1. alpha-MoTe2, 2D slab, 2-layer stack: rev-vdW-DF2 electron affinity 4.08 eV [experimental value: MoTe2 (P63/mmc): electron affinity 4.14 eV (film, 5.6 nm, UPS valence edge combined with the Tauc gap)]
2. alpha-V2Pb3O8, Al incorporated on the Pb sublattice (8-fold site), 1 out of 6: PBEsol cell spin magnetic moment 1 Bohr magnetons, maximum spin magnetic moment on a single atom 0.322 Bohr magnetons
3. ZrSnSe4, sheet: PBEsol (remark: doubtful) vacuum work function 5.82 eV
4. AlSb (space group I-4m2): PBE a-axis lattice constant 4.409 Å, unit-cell edge length c 6.227 Å, density 4.081 g/cc, average nearest-neighbour interatomic distance 2.699 Å, average distance from Al to its 4 nearest neighbors 2.699 Å [experimental value: AlSb (F-43m): density 4.26 g/cm³ (300 K)]
5. rhombohedral SnMg2SiO6 (space group R3), In incorporated on the Si sublattice, 1 out of 4: revTPSS cell spin magnetic moment 1 Bohr magnetons, maximum spin magnetic moment on a single atom 0.066 Bohr magnetons
6. rhombohedral Cd2NF (space group R-3m): PET-MAD-S 1.6 (machine-learned potential) min. optical phonon freq. at Γ (imag. as negative) 60.26 cm^-1
7. rhombohedral NiCo2Fe (space group R3m): EAM (force field) volume per atom 11.2 A^3/atom
8. tetragonal CdLu2S4 (space group I41/amd), neutral S vacancy, 28-atom host supercell: PBEsol computed maximum bandgap in the neighbourhood of the Fermi energy 1.066 eV, computed energy of the lowest unoccupied state relative to the highest occupied state 1.066 eV [experimental value: undoped CdLu2S4 (Fd-3m): band gap 2.5 eV (powder, 300 K, optical)]
9. tetragonal AgKTe (space group P4/nmm), neutral Te on the Ag site, 24-atom host supercell: PBEsol average outward displacement of the defect's nearest neighbors 0.224 Å, largest host-atom relaxation distance 0.627 Å
10. monoclinic TiMg2SiO6 (space group Cm): PBEsol0 computed bandgap 4.41 eV
11. Mg2CdZnO4 (space group P3m1), (11-20) surface, 8.3 Å film: HSE06 electron affinity 3.56 eV
12. monoclinic Cu5Ni (space group C2/m), (100) facet, 12.2 Å slab: r2SCAN vacuum work function 4.88 eV